Simulation summary

Q: What does DFT-PBEsol give for A15 Nb3Ir?
A: The ΔH_f is -0.42 eV per atom.

Q: What does RPBE give for PbO [P4/nmm, tetragonal] (remark: it relaxed far from the starting structure)?
A: The ΔH_f is -1.03 eV per atom.
In the lab, it shows a formation enthalpy of -217.3 kJ/mol (litharge, 298 K).

Q: What does rev-vdW-DF2 give for TbPO4 [I4_1/amd, tetragonal]?
A: The ΔH_f is -3.17 eV per atom.
As measured, it has a formation enthalpy of -1969 kJ/mol, or -3.401 eV/atom (powder, 298.15 K, oxide-melt solution calorimetry).

Task: estimate the DFT-HSE06 result for Pd2In3 [P-3m1, trigonal].
Answer: ΔH_f -0.64 eV per atom
In experiments on it, the formation enthalpy is -285 kJ/mol (at 300 K, by direct drop calorimetry).

Q: What does DFT-PBE give for Li2PbGeS4 [I-42m]?
A: The ΔH_f is -0.82 eV per atom.

Q: What does revPBE give for melilite-type Ca2MgSi2O7?
A: The ΔH_f is -2.82 eV per atom.
In experiments on Ca2MgSi2O7 (P-421m), the formation enthalpy is -3864.8 kJ/mol (akermanite, 298 K).

Q: What does DFT (LDA) give for stibnite Sb2S3 [Pnma]?
A: The ΔH_f is -0.31 eV per atom.
When it is measured, the formation enthalpy is -36 kcal/mol (298 K).

Task: estimate the optB88-vdW result for D024 TiNi3.
Answer: ΔH_f -0.51 eV per atom
In the lab, TiNi3 (P63/mmc) shows a formation enthalpy of -140 kJ/mol (DO24).